Computed values

With vdW-DF, we obtain for trigonal Se [P3_221] a cell volume per atom of 30 Å³ per atom. In experiments on it, the volume is 26.10 Å³/atom (diffraction). Calculations on Mo3N2 [R3m] with PET-OMat-S (machine-learned potential) yield a bulk modulus B of 297 GPa. Calculations on Sn [I4/mmm] with MACE-MPA-0+D3(BJ) (machine-learned potential) yield a GH of 11.16 GPa, an E_VRH of 30.59 GPa, an elastic stiffness constant C11 of 43.53 GPa, an elastic stiffness constant C12 of 34.97 GPa, an elastic stiffness constant C13 of 35.64 GPa and an elastic stiffness constant C33 of 63.54 GPa. Experiment gives Sn (I41/amd) a Young's modulus of 50 GPa. Experiment gives Sn (tetragonal, I41/amd) a shear modulus of 18.4 GPa. With LAK, we obtain for W2MoGeSi5 [Cm] a computed electronic band gap of 0.0 eV. With r2SCAN, we obtain for 2H-YCuO2 a cell volume per atom of 15 Å³ per atom. With PET-OMAD-S (machine-learned potential), we obtain for MgHg2S3 [Pmn21] a lowest Γ-point phonon frequency excluding acoustic modes (imaginary reported as negative) of 20.33 1/cm. With LDA+SOC, we obtain for Li2ZrTeO6 [R3] (biaxially strained by -0.8% in the (0001) plane) a cell volume per atom of 10 Å³ per atom. In experiments on unstrained Li2ZrTeO6 (R3), the volume is 10.70 Å³/atom (diffraction). Calculations on NiFe [R-3m] with PBEsol yield a net magnetization of 1.6 μB/atom. In experiments on NiFe (alloy, Fm-3m), the saturation moment per atom is 1.64 μB (magnetic induction). Calculations on Rb3Cl2Br [P-3m1] with PBE yield a calculated density of 3.338 g/cc, a ⟨dNN⟩ of 3.474 angstrom, a lattice parameter along the a axis of 5.731 angstrom, a cell length c of 7.120 angstrom and a mean distance between the Rb site and its first-shell neighbors of 3.717 angstrom. Calculations on InCoO3 [Pm-3m] with PBEsol yield a cell volume per atom of 10 Å³ per atom. Calculations on GaPt7 [Fm-3m] with MACE-MPA-0 (machine-learned potential) yield a GH of 60.74 GPa, an E_VRH of 167.9 GPa, an elastic stiffness constant C11 of 290.6 GPa, an elastic stiffness constant C12 of 209.7 GPa, an elastic stiffness constant C44 of 79.80 GPa and a ν_VRH of 0.382. Calculations on MgHgCl4 [P-4m2] (at p = 4 GPa) with revPBE yield a computed electronic band gap of 2.1 eV. With r²SCAN+rVV10, we obtain for NaH2As3O9 [P-1] (+0.5% biaxial strain in the (001) plane) a computed electronic band gap of 3.3 eV. Calculations on SnPb2SeTe2 [P-3m1] with PBEsol yield a cell volume per atom of 31 Å³ per atom. Calculations on Ag2AuSn [P3m1] with PBEsol yield a formation energy of 0.1 eV atom⁻¹. With rev-vdW-DF2, we obtain for TaGe [F-43m] a density of states within about 0.2 eV of the Fermi energy of 0.820 states/eV per atom, an average Fermi velocity of 3.777 10⁵ m/s, an elastic stiffness constant C11 of 99.53 GPa, an elastic stiffness constant C12 of 86.11 GPa and an elastic stiffness constant C44 of -12.74 GPa. With PBE, we obtain for HfMoC [P3m1] a density of states within about 0.2 eV of the Fermi energy of 0.660 states/eV per atom, an average Fermi velocity of 2.095 10⁵ m/s, a ħω_p (directional average) of 2.208 eV, an ωp (basal plane) of 2.300 eV, an unscreened plasma frequency along c of 2.014 eV and a direction-averaged ρλ of 21.14 10⁻¹⁶ Ω m². Calculations on Ti4O5 [I4/m] with PBE yield a cell volume per atom of 10 Å³ per atom. Calculations on MgZnO2 [Pmc2_1] (uniaxial [100] strain of +1.6%, laterally clamped) with LDA yield a computed electronic band gap of 2.0 eV. In experiments on Mg0.5Zn0.5O (alloy), the band gap is 4.5 eV (film). Calculations on Zr2CN [R-3m] with revTPSS (remark: doubtful: it includes the strain energy of another functional's geometry) yield an E − E(Fmmm) of 2.29 meV atom⁻¹. With PBEsol, we obtain for Fe3Pt2 [P4/mmm] (FM spin arrangement) a cell volume per atom of 13 Å³ per atom. Calculations on Mo2Se3Te [Imm2] with PBE+D3(BJ) yield a computed smallest valence-to-conduction band gap at the same k-point of 0.909 eV. When Mo2Se3Te (alloy, P63/mmc) is measured, the optical gap is 1.42 eV (1 layer, photoluminescence peak). Calculations on orthorhombic PtSi [Pnma] (-1% biaxial strain in the (001) plane) with PBEsol yield a lattice parameter along the a axis of 5.529 angstrom, a lattice parameter b of 3.571 angstrom, a cell length c of 5.972 angstrom, a calculated density of 12.57 g/cc, a ⟨dNN⟩ of 2.417 angstrom and a d_min(Pt–first shell) of 2.417 angstrom. In the lab, PtSi (Pnma) shows a = 5.577 Å (diffraction, on the paper's own axes). In the lab, unstrained PtSi (MnP type, Pnma) shows a density of 12.394 g/cm³ (X-ray density). With LDA, we obtain for Ti2AgIn [P4mm] a density of states within about 0.2 eV of the Fermi energy of 1.003 states/eV per atom and an average Fermi velocity of 2.573 10⁵ m/s.